Simulation summary

rVV10 run on trigonal Se (P3121) finished: atomic volume = 26.8 Å³ per atom; vs expt.: volume 27.26 Å³/atom (diffraction)
r²SCAN run on cubic InPd₂Cu (Fm3̄m) finished: atomic volume = 15.3 Å³ per atom
PET-MAD-S 1.6 (machine-learned potential) run on monoclinic Ba₃In₂As₄ (C2/m) finished: atomic volume = 31.7 Å³ per atom
r2SCAN+SOC run on orthorhombic MoW₃ (Immm) finished: atomic volume = 15.9 Å³ per atom
DFT-LDA run on ScCo3B2 (P6/mmm), +2% uniaxial strain along [11-20] finished: atomic volume = 9.8 Å³ per atom; vs expt.: unstrained ScCo3B2 (P6/mmm): volume 10.27 Å³/atom (diffraction)
GGA-PBEsol run on BeLiVO4 (I-4), +2.25% biaxial strain in the (100) plane finished: atomic volume = 11.4 Å³ per atom
vdW-DF2 run on orthorhombic HfZrNi₄Cu₆ (Immm) finished: atomic volume = 14.5 Å³ per atom
HSE run on SrAgSn (P63/mmc) finished: atomic volume = 27.9 Å³ per atom
SCAN run on cubic Pt (Fm3̄m) finished: atomic volume = 14.9 Å³ per atom; vs expt.: volume 15.08 Å³/atom (diffraction)
PET-MAD-S 1.6 (machine-learned potential) run on orthorhombic Cu₂HgGeS₂Te₂ (Fmm2) finished: atomic volume = 24.2 Å³ per atom
PET-OMAD-S (machine-learned potential) run on rhombohedral BaTiO3 (R3m), +1.6% biaxial strain in the (0001) plane finished: atomic volume = 13.1 Å³ per atom; vs expt.: unstrained BaTiO3 (R3m): volume 12.84 Å³/atom (diffraction)
r²SCAN run on Ag2LiAsTe4 (I-4) finished: atomic volume = 31.0 Å³ per atom
PET-OMAD-S+D3(BJ) (machine-learned potential) run on Ga2SeS (R3m), +2% biaxial strain in the (0001) plane finished: atomic volume = 22.0 Å³ per atom
OFR2 run on rhombohedral SrPdH₆ (R3̄m) finished: atomic volume = 10.0 Å³ per atom
HSE run on tetragonal Pd₂AuAl (P4/mmm) finished: atomic volume = 15.1 Å³ per atom
r²SCAN run on tetragonal Ni₂CuGa (P4/mmm) finished: atomic volume = 11.3 Å³ per atom
vdW-DF3-opt2 run on tetragonal CdHgS₂ (I4̄2d) finished: atomic volume = 25.9 Å³ per atom
MS0 run on PdSn2 (Fm-3m), +1.5% uniaxial strain along [001] finished: atomic volume = 22.2 Å³ per atom; vs expt.: unstrained PdSn2 (I41/acd): volume 21.37 Å³/atom (diffraction)
GGA-PBEsol run on tetragonal GeS₂ (I4̄2d), under biaxial strain of -1.2% in the (110) plane finished: atomic volume = 23.2 Å³ per atom; vs expt.: unstrained GeS2 (I-42d): volume 22.88 Å³/atom (diffraction)
GGA-PBEsol run on rhombohedral NiSnF₆ (R3̄), under uniaxial strain of -1% in the [0001] direction finished: atomic volume = 13.1 Å³ per atom; vs expt.: unstrained NiSnF6 (R-3): volume 13.18 Å³/atom (diffraction)
GGA-PBEsol run on rhombohedral Ga₂Al₂BP₅ (R3m), under biaxial strain of +0.5% in the (101̄0) plane finished: atomic volume = 18.7 Å³ per atom
r²SCAN run on GaAlSSe2 (Cc) finished: atomic volume = 24.3 Å³ per atom
GGA-PBEsol run on tetragonal RbLiCdS₂ (I4̄m2) finished: atomic volume = 23.5 Å³ per atom
GGA-PBEsol run on orthorhombic Ca₂Rh₃Ni₂B₄ (Fmmm) finished: atomic volume = 12.6 Å³ per atom